Calculations on Mg3InV16O36 (P1, no. 1) with HSE06 yield a density of 3.99 g/cm3 and an energy relative to competing phases of 51 meV atom⁻¹. Calculations on Sr2Cu(BO3)2 (P2_1/c, no. 14) with r²SCAN+U (remark: the magnetic order is undecided) yield a magnetic moment per atom of 0.09 μB/atom. Calculations on Ruddlesden-Popper K3Zn2F7 with r2SCAN yield a rigidity modulus of 28 GPa and an elastic modulus (E) of 74 GPa. With r2SCAN, we obtain for Sr2H3I (P-3m1, no. 164) (remark: no self-trapped carrier was found) a self-trapping energy EST of a hole of 0.00 eV. With HSE06, we obtain for YCrGeO5 (Pbam) a magnetic moment per atom of 0.00 μB/atom. With the study of adsorption in HSE06+D4 (starting from r²SCAN+rVV10's structures), we obtain for YBiTe3(0001) surface (R-3m, no. 166) (slab: large) a CO adsorption energy (HSE06+D4) of -0.13 eV. With r2SCAN, we obtain for Ru5Ir4 (I4/mmm) a density of 17.01 g/cm3, an energy relative to competing phases of 43 meV atom⁻¹, a cohesion energy of 6.67 eV per atom and a N(EF) of 0.87 per eV per atom. With the study of a defect (r²SCAN, against HSE06's band edges), we obtain for Au on Ti's site in TiGeO4 (Cmmm) a defect formation energy at mid-gap under the most favorable growth conditions of 3.31 eV. With r2SCAN, we obtain for Li2BeSiO4 (I-4, no. 82) an E_f of -2.81 eV per atom. Measurements on Y2O3 (Ia-3) find a band gap of 5.6 eV (approximate) and an optical gap of 5.61 eV (polycrystal, Tauc analysis of the UV absorption edge). Calculations on Y2O3 (R-3, no. 148) with HSE06 yield a theoretical min. direct gap of 5.72 eV and a theoretical band gap including spin-orbit coupling of 5.70 eV. Calculations on Al2S3(0001) surface (P-3m1, no. 164) with r²SCAN+rVV10 yield an E_vac − E_VBM of 7.21 eV. With r2SCAN, we obtain for BaZn2Sn2(103) surface (I4/mmm, no. 139) (remark: on (103), C next to Ba and Sn, H to Sn) a r2SCAN energy of CH4 fragments coadsorbed on neighboring sites of 1.15 eV. Calculations on CuAl3P2Se2 (P-4m2, no. 115) with HSE06 yield a magnetic moment per atom of 0.00 μB/atom. Calculations on K4Hf5O12 (P-3m1, no. 164) with HSE06 yield an E_f of -3.06 eV per atom. With DD-r²SCANH with spin-orbit coupling, we obtain for InClF2 (P42/mnm) an Eg^dir − Eg (DD-r2SCANH) of 0.22 eV. Calculations on Sm3InC (Pm-3m, no. 221) with r2SCAN (remark: 4f moments left out) yield a magnetic moment per atom of 0.00 μB/atom.